At the HSE06@PBE level, O3-RhNaO2 (R-3m) ((11-20) in-plane biaxial strain of +3%) shows a computed band gap of 2.80 eV. As measured, unstrained RhNaO2 (R-3m) has a band gap of 1.8 eV (298 K, UV-vis diffuse reflectance).

At the HSE06@PBE level, Ga4AsP3 (P-43m) shows a computed band gap of 1.91 eV. When GaP0.75As0.25 (alloy, F-43m) is measured, the band gap is 2.12 eV (300 K, indirect, single-crystal epitaxial film, optical measurement).